Computed values

Hf2ZnCd (P4/mmm)
functional: PET-MAD-S 1.6 (machine-learned potential)
remark: doubtful: it relaxed to a cell whose proportions differ from the given one's by over 8%; without LO-TO splitting
highest zone-center phonon: 184 cm⁻¹

monoclinic Sc2InAl2N5 (C2/m), biaxial ε_∥ = -1%, (001) plane
functional: PET-OMat-S (machine-learned potential)
energy relative to the unstrained cell: 2.666 meV/atom
mean in-plane stress, positive in tension: -4.100 GPa

monoclinic SbNS2F6 (C2/m), under 2 GPa pressure
functional: r2SCAN+D3(BJ)
lattice constant a: 9.389 Å
lattice constant b: 6.158 Å
lattice constant c: 5.170 Å
density: 3.487 g/cm³
mean distance to the nearest neighbour: 1.770 Å
shortest distance from F to its first shell of neighbours: 1.890 Å
measured: SbNS2F6 (C2/m): a = 9.74, b = 6.644, c = 5.334 Å (single crystal, 183.2 K, single-crystal X-ray diffraction, on the paper's own axes)

rhombohedral AgLi4NBr2 (R-3m), fixed NaLi4NBr2 cell
functional: PBE0-1/3
lowest optical phonon at the zone centre (negative if imaginary): 51.20 cm⁻¹